DFT-PBE gives a (001)-oriented rutile vanadium(IV) oxide surface (P4_2/mnm) (thickness t = 7.1 Å) a density of states within about 0.2 eV of the Fermi energy of 0.453 states/eV per atom, a spin polarisation near the Fermi level of 95.31 % and a maximum spin magnetic moment on a single atom of 0.992 μB.
rev-vdW-DF2 gives InGa2Al3P6 (Cm) a hole effective mass mh* harmonically averaged over directions of 0.269 m0.
Experimentally, undoped HfO2 (phase not stated) has a band gap of 6.0 eV. revPBE gives a Sc substitutional on Hf in anatase hafnium(IV) oxide (I4_1/amd) (1/10 substitution) a computed largest spacing between adjacent energy levels near the Fermi level of 4.380 eV and a computed gap between the highest occupied and lowest unoccupied levels of 0.000 eV.
DFT (LDA) gives SrAl2Si2 (P-3m1) a density of states within about 0.4 eV of the Fermi energy of 0.157 states/eV per atom.
r2SCAN+rVV10 predicts that a freestanding sheet of 3R-tungsten(IV) sulfide (3L) (remark: doubtful) has an electron affinity (EA) of 3.94 eV.
As measured, Cs2AgInBr6 (Fm-3m) has a = 11 Å (cubic double perovskite, powder, XRD). DFT-PBEsol gives double perovskite Cs2AgInBr6 (Fm-3m) a unit cell dimension a of 10.91 Å, a ρ_calc of 4.944 g/cm3, an avg. NN distance rNN of 2.935 Å and an average distance between Cs and its 12 nearest neighbours of 3.859 Å.
DFT-r2SCAN gives a Si substitutional on Ga in YTi2Ga4 (I4/mmm) (1/16 substitution) a unit cell dimension a of 6.689 Å, a length of lattice vector c of 5.466 Å, an average bond length at the dopant site (9 nearest neighbors) of 2.774 Å and a lattice volume change on a per-atom basis of -0.540 %.
DFT-PBEsol predicts that the (10-10) surface of hexagonal Li3P (P63/mmc) (10.9 Å film) has an avg. NN distance rNN of 2.359 Å, a film thickness measured between the outermost atomic centers of 9.544 Å and a minimum atomic pair distance r_min of 2.241 Å.